Crystal	Symmetry	System	experimental value	Functional	Remark	Result
hexagonal Mg₃Pd₂AuGa₃	P6̄2m	-	-	OFR2	doubtful	electronic DOS in a window of about ±0.4 eV centered on the Fermi energy 0.308 states/eV per atom
triclinic Ba₈SrPt₄	P1̄	-	-	hybrid DFT (HSE06)	-	electronic DOS in a window of about ±0.4 eV centered on the Fermi energy 0.557 states/eV per atom
cubic TiFeNiAl	F4̄3m	neutral V_{Ni} center, calculated in a cell of 32 atoms	-	r2SCAN+rVV10	-	electronic DOS in a window of about ±0.4 eV centered on the Fermi energy 0.472 states/eV per atom; spin polarisation in the vicinity of the Fermi level 28.04 %; total spin magnetic moment of the cell 4.057 Bohr magnetons
Ca2Pt4Zn3Ga	P-4m2	neutral Ga-on-Pt antisite (site 1 of 3), 30-atom cell	-	AM05	-	electronic DOS in a window of about ±0.4 eV centered on the Fermi energy 0.378 states/eV per atom
cubic La₃Se₄	I4̄3d	P_{Se} center, P doping level: 6.25%	-	hybrid DFT (HSE06)	-	electronic DOS in a window of about ±0.4 eV centered on the Fermi energy 0.450 states/eV per atom
tetragonal ScHf₂Pt₂	P4/mbm	-	-	SG4	-	electronic DOS in a window of about ±0.4 eV centered on the Fermi energy 0.911 states/eV per atom
trirutile WV₂O₆	-	-	ordered moment 0.9 μB (for V, neutron powder diffraction)	rMS-RPBEl	-	electronic DOS in a window of about ±0.4 eV centered on the Fermi energy 0.332 states/eV per atom; spin polarisation in the vicinity of the Fermi level 97.88 %; maximum spin magnetic moment on a single atom 1.793 Bohr magnetons
tetragonal Ta₃Cr₅N₄	P4mm	-	-	MS1	doubtful	electronic DOS in a window of about ±0.4 eV centered on the Fermi energy 0.311 states/eV per atom; spin polarisation in the vicinity of the Fermi level -14.89 %; maximum spin magnetic moment on a single atom 2.477 Bohr magnetons
rhombohedral La₃InO	R3̄m	Si_{In} center, sublattice concentration 1/7	-	DFT-PBEsol	-	electronic DOS in a window of about ±0.4 eV centered on the Fermi energy 0.729 states/eV per atom
tetragonal SrCuNiP₂	I4̄m2	-	-	DFT (r2SCAN)	-	electronic DOS in a window of about ±0.4 eV centered on the Fermi energy 0.316 states/eV per atom
UCoAs2	P4/nmm	-	-	DFT (LDA)	-	electronic DOS in a window of about ±0.4 eV centered on the Fermi energy 1.804 states/eV per atom; spin polarisation in the vicinity of the Fermi level 36.16 %; maximum spin magnetic moment on a single atom 0.860 Bohr magnetons
VMoPt14	P4/mmm	neutral Pt vacancy (site 1 of 5), 32-atom cell	-	r2SCAN+rVV10	-	electronic DOS in a window of about ±0.4 eV centered on the Fermi energy 1.003 states/eV per atom; spin polarisation in the vicinity of the Fermi level 12.21 %; maximum spin magnetic moment on a single atom 1.413 Bohr magnetons